Simulation summary

Crystal, Symmetry, System, Method, Volume [A^3/atom], expt.
vulcanite CuTe, No. 59, -, r2SCAN+rVV10, 23, volume = 21.37 Å³/atom (diffraction)
β-PtI2, -, no spin, r2SCAN+rVV10, 32, -